Computed values

Formula & Space group & System & experiment & Method & Remark & Result \\
\hline
rutile hafnium oxide & - & - & HfO2 (phase not stated): smallest direct gap 5.9 eV & GW (G₀W₀@PBE) & - & computed lowest direct bandgap 5.489 eV \\
tetragonal barium zirconium tin oxide (Ba2ZrSnO6) & P4/mmm & - & - & LDA & - & mean atomic volume 14 Å³ per atom \\
AlB2-type TaB2 & P6/mmm & - & - & LDA & - & DOS within ~0.2 eV of EF 0.312 states/eV per atom; mean Fermi velocity ⟨vF⟩ 9.173 10⁵ m/s \\
rhombohedral In4Ga3Sb6As & R3m & - & - & PET-OMat-S (machine-learned potential) & without LO-TO splitting & highest Γ-point phonon frequency 228 1/cm \\
tetragonal potassium niobium oxide (K3NbO8) & I-42m & biaxially strained by +3.6% in the (100) plane, cell otherwise fixed & - & RPBE & - & computed band gap Eg 2.9 eV \\
orthorhombic LaSO & Cmce & -0.75% axial strain in the [100] direction & unstrained LaSO (Cmce): volume 19.43 Å³/atom (diffraction) & GGA-PBEsol & - & mean atomic volume 19 Å³ per atom \\
tetragonal YPbPS & P4/mmm & ε_biax = -4.5% in the (001) plane & - & GGA-PBE & - & mean atomic volume 23 Å³ per atom \\
MoP & P-6m2 & - & - & GGA-PBEsol & - & C13 167.8 GPa; C33 517.3 GPa; C44 183.8 GPa \\